First-principles data

When La2C2N4ClF (Pm) is calculated with r2SCAN meta-GGA (remark: doubtful: the cell and its end members may not have kept one structure), the formation energy referenced to the P21/m phases of LaCN2F and LaCN2Cl is 44.30 meV per atom.

When PdNiGaAl (P4mm) is calculated with DFT (PBEsol), the Debye temperature from elastic wave velocities is 357.5 K.

We ran rigid-ion Morse (force field) on rock-salt zinc(II) oxide (Fm-3m) ((110) biaxial strain, ε = +1.5%) and found that its E(ε) − E(0) is 4.764 meV per atom and its half-trace of the in-plane stress tensor (compression negative) is 5.493 GPa.

We ran EAM (force field) on Zr2CoNi (P2_1/m) (at a pressure of 8 GPa) (remark: doubtful: it relaxed to a cell whose proportions differ from the given one's by over 8%) and found that its lowest zone-centre optic mode frequency (negative when imaginary) is 50.55 1/cm.

When RhPTe (P2_13) is calculated with DFT (PBEsol), the hole conductivity effective mass (directional harmonic mean) is 0.286 m₀, the VRH shear modulus G is 90.80 GPa, the Hill-averaged Young's modulus is 227.1 GPa, the C11 is 315.2 GPa and the C12 is 70.01 GPa.

We ran MACE-MPA-0 (machine-learned potential) on V2MoIr (P4/mmm) (remark: without LO-TO splitting) and found that its highest Γ-point phonon frequency is 243 1/cm.

We ran PET-OMAD-S+D3(BJ) (machine-learned potential) on WAlO4 (C2/m) and found that its mean atomic volume is 9.8 Å3/atom. When it is measured, the volume is 9.78 Å³/atom (diffraction).

We ran rev-vdW-DF2 on ordered Zn0.25Cd0.75Te (R3m) and found that its lowest zone-centre optic mode frequency (negative when imaginary) is -38.78 1/cm.

When half-Heusler ZrNiGe (F-43m) (+3% biaxial strain in the (001) plane, other dimensions held) is calculated with DD-RSH-CAM, the calculated direct band gap is 0.859 eV.

We ran r2SCAN meta-GGA on Ag5Sn (R32) and found that its density of electronic states g(E) within roughly 0.2 eV on either side of the Fermi level is 0.271 states/eV per atom.

We ran TASK on Sc2PtO2 (I4/mmm) (remark: doubtful) and found that its density of electronic states g(E) within roughly 0.2 eV on either side of the Fermi level is 0.013 states/eV per atom.

We ran DFT (PBEsol) on chalcopyrite zinc tin nitride ((001) biaxial strain, ε = -1%) and found that its lowest zone-centre optic mode frequency (negative when imaginary) is 134.5 1/cm.

We ran vdW-DF2 on ordered LiIn0.5Al0.5Se1.5S0.5 (P1) and found that its heat of formation is -1.22 eV per atom.

When AlCd (P-6m2) ((3+3) SL) is calculated with DFT (PBEsol), the mean atomic volume is 19.0 Å3/atom.

When ordered Mg0.2Hg0.4Zn0.4Te (I-4m2) is calculated with PET-MAD-S 1.6 (machine-learned potential), the mean atomic volume is 32.2 Å3/atom.

We ran BEEF-vdW on rubidium dibromoiodate (RbIBr2) (P6_3/mmc) (remark: doubtful: it relaxed to a cell whose proportions differ from the given one's by over 8%) and found that its calculated direct band gap is 1.759 eV.

When Sr3TiSn2O9 (P-3m1) is calculated with DFT (PBEsol) (remark: doubtful), the hole conductivity effective mass (directional harmonic mean) is 1.051 m₀.

We ran HISS on Hf3NbRu2 (I-4m2) and found that its density of electronic states g(E) within roughly 0.4 eV on either side of the Fermi level is 0.449 states/eV per atom.

When LuSbO3 (R3m) is calculated with MACE-MPA-0 (machine-learned potential), the heat of formation is -2.65 eV per atom.

When Ti2Co (I4/mcm) is calculated with BEEF-vdW, the lowest zone-centre optic mode frequency (negative when imaginary) is 123.8 1/cm.

When ordered Si0.75Ge0.25S2 (I-42m) is calculated with HISS+SOC, the calculated band gap E_g is 2.89 eV.

We ran DFT (PBEsol) on LaAuSi (P6_3mc) and found that its density of electronic states g(E) within roughly 0.2 eV on either side of the Fermi level is 0.520 states/eV per atom, its VRH shear modulus G is 43.93 GPa, its Hill-averaged Young's modulus is 114.2 GPa, its C11 is 186.0 GPa, its C12 is 74.60 GPa and its C13 is 71.00 GPa.

We ran WC on Ir6SiGe (I-42m) and found that its density of electronic states g(E) within roughly 0.4 eV on either side of the Fermi level is 0.616 states/eV per atom.

We ran r2SCAN meta-GGA on ordered Ba0.5Ca0.5ZnGe (P-3m1) (using the BaCaZn2Sn2 cell parameters) and found that its average nearest-neighbor distance ⟨d_NN⟩ is 2.939 Å and its average of the 3 shortest interatomic distances from the Ge site is 2.680 Å.

We ran AM05 on RbCsSe (P4/nmm) and found that its hole conductivity effective mass (directional harmonic mean) is 1.966 m₀.

We ran r2SCAN+D3(BJ) on AgBrCl (P2_1/m) and found that its heat of formation is -0.51 eV per atom.

We ran MACE-MPA-0 (machine-learned potential) on Cs2Pd2PtSe4 (Fmmm) ((010) biaxial strain, ε = -1.5%) and found that its E(ε) − E(0) is 1.110 meV per atom and its half-trace of the in-plane stress tensor (compression negative) is -0.394 GPa.

We ran HSEsol on MgPd3Au2 (P-3m1) and found that its mean atomic volume is 15.6 Å3/atom.

We ran r2SCAN meta-GGA on Au3ZnGa2 (P4/mmm) (using the Ir3ZnGa2 cell parameters) and found that its (ρλ)_c is 11.21 10⁻¹⁶ Ω m².

When Be3HgS3Se (P3m1) is calculated with HSE06 hybrid DFT, the mean atomic volume is 17.5 Å3/atom.

We ran HSE06+D3(BJ) on 1T-NbTe2 (P-3m1) and found that its mean atomic volume is 23.9 Å3/atom. In the lab, NbTe2 (C2/m) shows a volume of 26.20 Å³/atom (diffraction).

When Nb3Ni2 (I4/mmm) is calculated with HSE06 hybrid DFT, the density of electronic states g(E) within roughly 0.2 eV on either side of the Fermi level is 0.728 states/eV per atom.